Calculations on Sr₂AgPdNi₇Au (P6̄m2, hexagonal) with BEEF-vdW (remark: doubtful: it includes the strain energy of another functional's geometry) yield a formation energy of -0.07 eV atom⁻¹.

With MACE-MPA-0 (machine-learned potential), we obtain for a neutral interstitial nitrogen atom (Nᵢ) in NiSbAs (Pmn2₁, orthorhombic) (24-atom simulation cell, with respect to the elemental phases) a ΔEf of 2.05 eV.

With HSE06 hybrid DFT, we obtain for the (100) surface of BaPtGa3 (I4mm) (11.2 Å film) a calculated bandgap energy of 0.00 eV.

With HSE06 hybrid DFT, we obtain for the (010) facet of WRhPt₃Ni (Cmcm, orthorhombic) (thickness t = 14.0 Å) a calculated bandgap energy of 0.00 eV.

Calculations on the (100) surface of Cd3Zn2Te5 (I-4m2) (8.9 Å film) with HSE06 hybrid DFT yield a calculated smallest valence-to-conduction band gap at the same k-point of 2.286 eV. Experiment gives Zn0.40Cd0.60Te (alloy, F-43m) a band gap of 1.84 eV (film, 4.5 K, exciton photoluminescence plus binding energy).

With DFT (PBEsol), we obtain for Ti₅VC₃ (Cmmm, orthorhombic) a near-Fermi-level density of states (DOS, window half-width ≈ 0.4 eV) of 0.650 states/eV per atom.

With HSEsol, we obtain for the (100) facet of Ba₂Sr₃Pd (Immm, orthorhombic) (thickness t = 11.0 Å) an electron work function of 2.55 eV.

With DFT (PBEsol), we obtain for the (101̄0) facet of Yb₃AuIn₃Ge₂ (P6̄2m, hexagonal) (thickness t = 6.3 Å) a surface formation energy of 1.05 J m-2.